Compound  Space group  System  expt.  Functional  Result
Pb2GaNbO6  Fm-3m  -  -  GGA-PBEsol  CBM effective mass 0.26 m_e
ZrNbSe4  P2/m  -3% uniaxial strain along [001]  -  rev-vdW-DF2  density of electronic states g(E) within roughly 0.2 eV on either side of the Fermi level 0.451 states/eV per atom; strain energy per atom 7.466 meV atom⁻¹; uniaxial tensile stress (negative in compression) -3.359 GPa
ZnHgSSe  P3m1  -1.5% biaxial strain in the (10-10) plane  -  HSE  calculated electronic band gap 1.24 eV
BiTlF6  Fm-3m  +2.4% uniaxial strain along [001], other dimensions held  -  HLE17  calculated E_g (direct) 3.617 eV
MnTiCl6  R-3  -  -  GGA-PBEsol  lowest optical-branch frequency at the BZ center (negative for an imaginary mode) 79.99 1/cm
sinoite (disilicon dinitride oxide)  -  +3.6% shear strain between [100] and [001]  unstrained Si2N2O (Cmc21): refractive index 1.855 (at 589 nm, middle principal value)  HSE06+BSE  E_b (lowest direct exciton) 0.516 eV; refractive index at 589 nm including excitonic effects 1.861
lithium permanganate (LiMnO4)  Cmcm  -  -  r²SCAN  enthalpy of formation -1.52 eV atom⁻¹
HfFe2In  P4/mmm  -  -  MACE-MPA-0 (machine-learned potential)  elastic modulus C44 77.73 GPa; ν (Hill average) 0.267; speed of sound (longitudinal, polycrystalline) 4.498 km s⁻¹; aggregate shear-wave velocity V_S 2.534 km s⁻¹; Debye temperature derived from elastic moduli 336.3 K